optB86b-vdW gives Ra5Pb2Te4 [R-3m, no. 166] a net spin moment of 0.00 Bohr magnetons per atom.
r²SCAN+rVV10 predicts that Al2TiS4 [C2, no. 5] has a formation energy from the elements of -1.33 eV atom⁻¹.
r²SCAN predicts that Fe2AlB2 [Pbam, no. 55] has a calculated band-gap energy of 0.00 eV. Measurements on Fe2AlB2 (Cmmm) find a band gap of 0 eV (metallic, no gap).
r²SCAN gives Pa2CuC2 [I4/mmm, no. 139] a net spin moment of 0.00 Bohr magnetons per atom.
r²SCAN gives Ba2Cu2Se3 [P1, no. 1] a net spin moment of 0.00 Bohr magnetons per atom.
r²SCAN+rVV10 gives RhAu3Sb2 [P2_1/m, no. 11] a net spin moment of 0.00 Bohr magnetons per atom.
HSE gives Mg5NiPdO8 [Immm, no. 71] a net spin moment of 0.00 Bohr magnetons per atom.
r²SCAN gives CuTiTaO5 [C2/m, no. 12] a ρ of 5.39 g cm⁻³, an energy above the convex hull of competing phases of 41 meV per atom and a cohesive energy of the solid of 6.50 eV atom⁻¹.